HSE06 hybrid DFT predicts that SrCaP2 (space group P-62m) has a calculated band gap of 1.14 eV. G0W0 with spin-orbit coupling predicts that ordered GeSe0.75S0.25 (space group Pmn2_1) has a calculated band gap of 1.09 eV. In the lab, GeSe0.75S0.25 (alloy, Pnma) shows a band gap of 1.27 eV (nanostructure, diffuse reflectance). HSE06 hybrid DFT predicts that Zn2MnTa2O8 (space group C2/c) has a calculated band gap of 4.07 eV. HSE06+D3 gives Sb2Se3 (space group R-3m) a calculated band gap of 0.00 eV. In the lab, Sb2Se3 (phase not stated) shows a band gap of 1.2 eV (direct, approximate).